Calculated properties

When SnTe4Zr [Imma] is calculated with r2SCAN meta-GGA, the formation energy per atom is -0.6 eV/atom.
We ran BLYP on Co4NiCu [P3m1] (remark: doubtful: it includes the strain energy of another functional's geometry) and found that its formation energy per atom is 0.1 eV/atom.
We ran GGA-PBEsol on Al2GaTe3 [C2/m] and found that its formation energy per atom is -0.3 eV/atom.
We ran PET-OMat-S (machine-learned potential) on Ti4SnC2Se [P-6m2] and found that its formation energy per atom is -0.9 eV/atom.
We ran r2SCAN meta-GGA on AgGaO8SSe [Cm] and found that its formation energy per atom is -1.2 eV/atom.
When Pd4CuSn [C2/m] is calculated with HSE06 hybrid DFT (remark: doubtful: it includes the strain energy of another functional's geometry), the formation energy per atom is -0.5 eV/atom.
We ran SevenNet-0 (machine-learned potential) on Co2Hf3Si3 [Cmcm] and found that its formation energy per atom is -0.9 eV/atom.
When a 2D sheet of Nb2PtSe6 [C2/m] (1 layer thick) is calculated with rVV10, the formation energy per atom is -0.5 eV/atom.
We ran N12 on AgCu2Pd3Ta2 [I4/mmm] and found that its formation energy per atom is -0.1 eV/atom.
When Ba3Cd3Ga6Li2Zn [C2] is calculated with r²SCAN+D4 (remark: doubtful: it includes the strain energy of another functional's geometry), the formation energy per atom is -0.3 eV/atom.
We ran GGA-PBEsol on Co4Ir3Pt [P4mm] and found that its formation energy per atom is 0.1 eV/atom.
When Ge2Lu2O7 [C2/m] is calculated with MACE-MPA-0+D3(BJ) (machine-learned potential), the formation energy per atom is -2.9 eV/atom.
When Al2In4Sr3 [C2/m] is calculated with GGA-PBEsol, the formation energy per atom is -0.4 eV/atom.
When chalcopyrite CdSb2Si is calculated with GGA-PBEsol, the formation energy per atom is 0.1 eV/atom.
When Ge2Hf10Sn4TiZr [Imm2] is calculated with DFT-LDA (remark: doubtful: it includes the strain energy of another functional's geometry), the formation energy per atom is -0.5 eV/atom.
We ran SG4 on a 2D sheet of Hf2Se10Sn3 [C2/m] (1 layer thick) (remark: doubtful: it includes the strain energy of another functional's geometry) and found that its formation energy per atom is -0.7 eV/atom.
We ran r2SCAN meta-GGA on AgAlCu [P21/m] and found that its formation energy per atom is -0.1 eV/atom.
We ran rVV10 on F4GeMg [P1] and found that its formation energy per atom is -2.9 eV/atom.
When BaSi2 [C2/m] is calculated with GGA-PBEsol, the formation energy per atom is -0.4 eV/atom. When BaSi2 (Pnma) is measured, the formation enthalpy is -140 kJ/mol (powder, Knudsen effusion vapour pressures).
When Ag2Cu7 [I4/mmm] is calculated with r²SCAN+SOC (remark: doubtful: it includes the strain energy of another functional's geometry), the formation energy per atom is 0.1 eV/atom.
When AuSiY [Pnma] is calculated with GGA-PBEsol, the formation energy per atom is -0.9 eV/atom.
We ran WC on HgMgTe2 [Pmn21] (remark: doubtful: it includes the strain energy of another functional's geometry) and found that its formation energy per atom is -0.5 eV/atom.
When Hg4Se2Te3Zn [Cm] is calculated with r2SCAN meta-GGA, the formation energy per atom is -0.3 eV/atom.
We ran SevenNet-0 (machine-learned potential) on Be4Fe3RuSi4 [Imm2] and found that its formation energy per atom is -0.4 eV/atom.